Measurements on unstrained GeS (Pnma) find a smallest direct gap of 1.7 eV (single crystal, 20 K, photoreflectance).
Q: What does GW (G₀W₀@PBE) give for orthorhombic germanium(II) sulfide (+2% uniaxial strain along [010])?
A: The theoretical minimum direct band gap is 1.658 eV.